Task: estimate the PBEsol+DMFT result for CaNPdSi (No. 129).
Answer: largest lasting moment of a d shell in the paramagnet 0.013 μB, largest instantaneous moment of a d shell 0.667 μB and mass enhancement of the quasiparticles 1.004

Task: estimate the DFT (r2SCAN) result for HfNbPdTi (No. 99).
Answer: phonon-limited resistivity at 300 K 25.7 μΩ cm

Q: What does TASK give for SbN2F5 (Immm)?
A: The computed band gap is 5.77 eV.

Task: estimate the HISS result for TaZnGaGe (I-4m2) (remark: without LO-TO splitting).
Answer: top optical phonon 235 cm-1

Task: estimate the MS1 result for Hf2LaNaO6 (No. 146).
Answer: volume 13.2 Å³/atom

Task: estimate the rVV10 result for GeS5SeSn2 (No. 156) (remark: doubtful: two programs disagree under rVV10).
Answer: hole mass (harmonic mean over directions) 0.868 m_e

Experimentally, LaAu2Si2 (I4/mmm) has a volume of 19.15 Å³/atom (diffraction).
Task: estimate the DFT-PBEsol result for LaAu2Si2 (I4/mmm).
Answer: volume 19.1 Å³/atom

Q: What does PET-OMat-S (machine-learned potential) give for SrNiCuSi (P63mc)?
A: The lowest optical phonon at the zone centre (negative if imaginary) is 42.85 cm⁻¹.

Q: What does AM05 give for BrF2Rb (No. 194)?
A: The elastic constant C44 is -0.16 GPa.

Experiment gives SrAl2O4 (P21) at ambient pressure a volume of 13.71 Å³/atom (diffraction).
Task: estimate the DFT-PBEsol result for strontium monoaluminate (SrAl2O4) (No. 62) (external pressure of 2.5 GPa).
Answer: volume 10.0 Å³/atom

Q: What does rVV10 give for ordered In2Se0.5S2.5 (No. 8)?
A: The mean electron mass is 0.12 m_e.

Q: What does DFT-PBEsol give for BaMg2Zn2 (C2/m)?
A: The density is 4.048 g/cm³, the mean distance to the nearest neighbour is 2.800 Å, the lattice constant a is 11.76 Å, the lattice constant b is 4.296 Å, the lattice constant c is 5.294 Å and the β of the conventional cell is 103.6 °.

Task: estimate the hybrid DFT (HSE06) result for GeOSr3 (No. 74).
Answer: computed band gap 0.58 eV

Q: What does DFT (r2SCAN) give for Bi2ZrO5 (Cmc21)?
A: The bulk modulus is 31 GPa.

Task: estimate the TPSSh result for LuNb2O8Sc (No. 8) (constrained to the LuAlNb2O8 lattice).
Answer: computed band gap 4.35 eV

Task: estimate the DFT-PBEsol result for Ag4CuRuSc4 (No. 65).
Answer: density 7.442 g/cm³, mean distance to the nearest neighbour 2.805 Å, lattice constant a 4.720 Å, lattice constant b 15.54 Å, lattice constant c 4.720 Å and mean distance from Ru to its 8 nearest neighbours 2.802 Å

Q: What does DFT (LDA) give for B2ScTa (No. 38)?
A: The energy of formation is -0.66 eV/atom.

As measured, Rb2TeCl6 (Fm-3m) has a volume of 29.66 Å³/atom (diffraction).
Task: estimate the DFT (r2SCAN) result for rubidium hexachlorotellurate(IV) (Rb2TeCl6) (No. 87).
Answer: volume 30.5 Å³/atom

Task: estimate the evGW0@r2SCAN result for HfO8SiSn2 (No. 44).
Answer: computed smallest direct gap 4.298 eV

Task: estimate the hybrid DFT (HSE06) result for gallium orthovanadate (GaVO4) (No. 141) (external pressure of 6 GPa).
Answer: computed smallest direct gap 4.384 eV

Q: What does DFT (LDA) give for CuScTi (No. 129)?
A: The volume is 16.1 Å³/atom.

Q: What does r2SCAN+rVV10 give for Pt2S2Te4Zr (No. 156) (remark: without LO-TO splitting)?
A: The top optical phonon is 300 cm-1.

Task: estimate the r2SCAN+rVV10 result for AuRhSc2 (No. 123).
Answer: computed band gap 0.00 eV

Q: What does DFT (LDA) give for tin triphosphide (SnP3) (No. 25) (remark: doubtful)?
A: The mean Fermi velocity is 5.818 10⁵ m/s.

As measured, unstrained CuGaSe2 (I-42d) has a volume of 21.76 Å³/atom (293 K, diffraction).
Q: What does hybrid DFT (HSE06) give for chalcopyrite CuGaSe2 (I-42d) (+0.75% biaxial strain in the (110) plane)?
A: The volume is 22.4 Å³/atom.

Task: estimate the r2SCAN+D3(BJ) result for AuK3SSe (No. 161).
Answer: energy of formation -1.15 eV/atom

Measurements on MgS (Fm-3m) find a volume of 17.61 Å³/atom (diffraction).
Q: What does DFT-PBEsol give for B3 magnesium monosulfide?
A: The volume is 22.5 Å³/atom.

Q: What does MACE-MPA-0 (machine-learned potential) give for B4InScZr2 (No. 65)?
A: The volume is 14.7 Å³/atom.

Q: What does DFT-PBEsol give for Ag4ScY (No. 12) ((010) in-plane biaxial strain of +1%)?
A: The density of states within about 0.2 eV of the Fermi level is 0.411 states/eV per atom, the energy relative to the unstrained cell is 1.275 meV/atom and the mean in-plane stress, positive in tension is 1.104 GPa.

Q: What does HISS give for Cd2RhZn3 (No. 123)?
A: The volume is 16.4 Å³/atom.

Q: What does DFT (LDA) give for CoIrNiTa (No. 119) (remark: doubtful: it includes the strain energy of another functional's geometry)?
A: The energy of formation is -0.34 eV/atom.

Task: estimate the PET-OMat-S (machine-learned potential) result for HfO8Si2Sn (No. 65).
Answer: bulk modulus 229 GPa